Calculated properties

We ran r2SCAN meta-GGA on CuPdZrMg (space group F-43m) and found that its density is 7.074 g/cm³, its mean distance to the nearest neighbour is 2.792 Å, its lattice constant a is 6.448 Å and its mean distance from the Cu site to its 8 nearest neighbours is 2.792 Å. When spinel nickel orthogermanate (-2% biaxial strain in the (001) plane) is calculated with HSE06 hybrid DFT, the density is 6.184 g/cm³, the mean distance to the nearest neighbour is 1.842 Å, the shortest distance from Ni to its first shell of neighbours is 2.028 Å, the longest distance from Ni to its first shell of neighbours is 2.079 Å and the strain normal to the (001) plane is 1.925 %. When MgSr2SbAs (space group Cmc21) is calculated with r2SCAN meta-GGA, the density is 4.163 g/cm³, the mean distance to the nearest neighbour is 2.904 Å, the lattice constant a is 4.563 Å, the lattice constant b is 17.12 Å, the lattice constant c is 8.093 Å and the mean distance from Sb to its 2 nearest neighbours is 2.987 Å. When Al3Ga2Sb3As2 (space group Imm2) is calculated with r2SCAN meta-GGA, the density is 4.613 g/cm³, the mean distance to the nearest neighbour is 2.528 Å, the lattice constant a is 4.216 Å, the lattice constant b is 21.06 Å, the lattice constant c is 5.963 Å and the mean distance from the Sb site to its 4 nearest neighbours is 2.646 Å. When molybdenum diboride (space group Pmmn) is calculated with r2SCAN meta-GGA, the density is 6.822 g/cm³, the mean distance to the nearest neighbour is 1.954 Å, the lattice constant a is 2.923 Å, the lattice constant b is 4.635 Å, the lattice constant c is 4.225 Å and the mean distance from the Mo site to its 8 nearest neighbours is 2.308 Å. In the lab, MoB2 (hexagonal, P6/mmm) shows a density of 7.78 g/cm³ (theoretical density). We ran r2SCAN+rVV10 on Sc3GaSe3Te3 (space group Pm) and found that its density is 4.927 g/cm³, its mean distance to the nearest neighbour is 2.587 Å, its lattice constant a is 6.761 Å, its lattice constant b is 4.038 Å, its lattice constant c is 10.46 Å and its β of the conventional cell is 103.5 °. We ran r2SCAN meta-GGA on HgSe (space group P42/mnm) and found that its density is 7.420 g/cm³, its mean distance to the nearest neighbour is 2.638 Å, its lattice constant a is 7.551 Å, its lattice constant c is 4.389 Å and its mean distance from the Se site to its 4 nearest neighbours is 2.689 Å. As measured, HgSe (sphalerite, F-43m) has a density of 8.239 g/cm³ (298 K, X-ray density). We ran r2SCAN meta-GGA on TiZr2N (space group Immm) and found that its density is 5.995 g/cm³, its mean distance to the nearest neighbour is 2.148 Å and its mean distance from Ti to its 2 nearest neighbours is 2.041 Å. We ran r2SCAN meta-GGA on Al4TaY (space group F-43m) and found that its density is 5.917 g/cm³, its mean distance to the nearest neighbour is 2.798 Å, its lattice constant a is 7.513 Å and its mean distance from the Y site to its 16 nearest neighbours is 3.151 Å. We ran r2SCAN meta-GGA on ZrNbTi2Si4 (space group Pm) and found that its density is 5.200 g/cm³, its mean distance to the nearest neighbour is 2.509 Å, its lattice constant a is 5.099 Å, its lattice constant b is 3.693 Å, its lattice constant c is 6.652 Å and its β of the conventional cell is 90.73 °. We ran DFT (PBEsol) on UAg3O4 (space group I4/mmm) and found that its density is 9.026 g/cm³, its mean distance to the nearest neighbour is 2.203 Å, its lattice constant a is 4.557 Å, its lattice constant c is 11.09 Å and its mean distance from the Ag site to its 6 nearest neighbours is 2.551 Å. When AuCuIn2 (space group Amm2) is calculated with DFT (PBEsol), the density is 10.57 g/cm³, the mean distance to the nearest neighbour is 2.757 Å and the mean distance from the Au site to its 13 nearest neighbours is 2.937 Å. When MgKAs (space group P4/nmm) is calculated with r2SCAN meta-GGA, the density is 2.865 g/cm³, the mean distance to the nearest neighbour is 2.962 Å, the lattice constant a is 4.546 Å, the lattice constant c is 7.760 Å and the mean distance from As to its 4 nearest neighbours is 2.709 Å. Measurements on it find a = 4.546, c = 7.716 Å. When LuCoBN (space group P4/nmm) is calculated with r2SCAN meta-GGA, the density is 10.10 g/cm³, the mean distance to the nearest neighbour is 1.836 Å, the lattice constant a is 3.395 Å, the lattice constant c is 7.382 Å and the mean distance from the Lu site to its 5 nearest neighbours is 2.381 Å. We ran DFT (PBEsol) on Ga5B3N6As2 (space group P3m1) and found that its density is 5.523 g/cm³, its mean distance to the nearest neighbour is 1.824 Å, its lattice constant a is 3.012 Å, its lattice constant c is 23.54 Å and its mean distance from the B site to its first shell of neighbours is 1.731 Å. We ran HSE06 hybrid DFT on MgHg2Se2Te (space group Imm2) and found that its density is 6.453 g/cm³, its mean distance to the nearest neighbour is 2.646 Å, its lattice constant a is 4.434 Å, its lattice constant b is 13.23 Å, its lattice constant c is 6.239 Å and its mean distance from the Hg site to its 4 nearest neighbours is 2.722 Å. When Sc4In3YTe4 (space group I4mm) is calculated with r2SCAN meta-GGA, the density is 5.557 g/cm³, the mean distance to the nearest neighbour is 3.055 Å, the lattice constant a is 6.376 Å, the lattice constant c is 16.52 Å, the mean distance from Y to its 5 nearest neighbours is 3.361 Å and the mean distance from In to its 5 nearest neighbours is 3.342 Å. When CuScSrTe3 (space group Cmcm) is calculated with r2SCAN meta-GGA, the density is 5.695 g/cm³, the mean distance to the nearest neighbour is 2.794 Å, the lattice constant a is 4.264 Å, the lattice constant b is 14.39 Å, the lattice constant c is 11.00 Å and the mean distance from the Sr site to its 10 nearest neighbours is 3.533 Å. When RhMo3 (space group Fm-3m) is calculated with r2SCAN meta-GGA, the density is 10.62 g/cm³, the mean distance to the nearest neighbour is 2.707 Å, the lattice constant a is 6.251 Å and the mean distance from the Mo site to its 8 nearest neighbours is 2.707 Å. We ran r2SCAN meta-GGA on Ga2CdZr (space group P4/mmm) and found that its density is 7.813 g/cm³, its mean distance to the nearest neighbour is 2.930 Å, its lattice constant a is 4.253 Å, its lattice constant c is 4.031 Å and its mean distance from the Zr site to its 12 nearest neighbours is 2.956 Å. When Au2NiFeLa3 (space group Cm) is calculated with DFT (PBEsol) (remark: not the ground state), the density is 9.435 g/cm³, the mean distance to the nearest neighbour is 2.705 Å, the lattice constant a is 11.08 Å, the lattice constant b is 3.963 Å, the lattice constant c is 8.047 Å and the β of the conventional cell is 112.9 °. When Pt2Os (space group P-3m1) is calculated with DFT (PBEsol), the density is 21.97 g/cm³, the mean distance to the nearest neighbour is 2.696 Å, the lattice constant a is 2.749 Å, the lattice constant c is 6.705 Å and the mean distance from the Os site to its 12 nearest neighbours is 2.722 Å. We ran r2SCAN+rVV10 on Pb2SrO2Br2 (space group C2/m) and found that its density is 6.503 g/cm³, its mean distance to the nearest neighbour is 2.499 Å, its lattice constant a is 13.41 Å, its lattice constant b is 3.964 Å, its lattice constant c is 8.378 Å and its β of the conventional cell is 127.3 °. We ran r2SCAN meta-GGA on InNbO4 (space group C2/m) and found that its density is 5.273 g/cm³, its mean distance to the nearest neighbour is 1.911 Å, its lattice constant a is 10.09 Å, its lattice constant b is 9.241 Å, its lattice constant c is 8.008 Å and its β of the conventional cell is 113.5 °.